DFT results

Crystal	Space group	Case	Method	Calculated energy gap [eV]	experiment
AsAuP	P2$_1$3	-	DFT-r2SCAN	0.00	-
Al$_4$In$_2$P$_5$Sb	P3m1	+1.5% biaxial strain in the (10-10) plane	N12-SX	0.86	-
AgMgScSe$_3$	Cm	on the lattice of MgAgGaSe3	DFT-HSE06	2.58	-
AgCl	R3m	-	DD-r2SCANH	3.45	AgCl (Fm-3m): band gap 3.2 eV (indirect)
OSr$_2$Te	P4/nmm	at 6 GPa	GW (G0W0 from PBEsol)	2.85	-
CuIn$_2$LaPt	P4/nmm	-	DFT-PBEsol	0.00	-
C$_2$H$_{12}$Tl$_2$N$_2$	P2$_1$/c	-	B3PW91	5.06	-
pentacene (C$_{22}$H$_{14}$)	P$\bar{1}$	at 2 GPa	HISS	1.00	C22H14 (P-1) at ambient pressure: optical gap 1.84 eV (single crystal, 20 K, transmission EELS)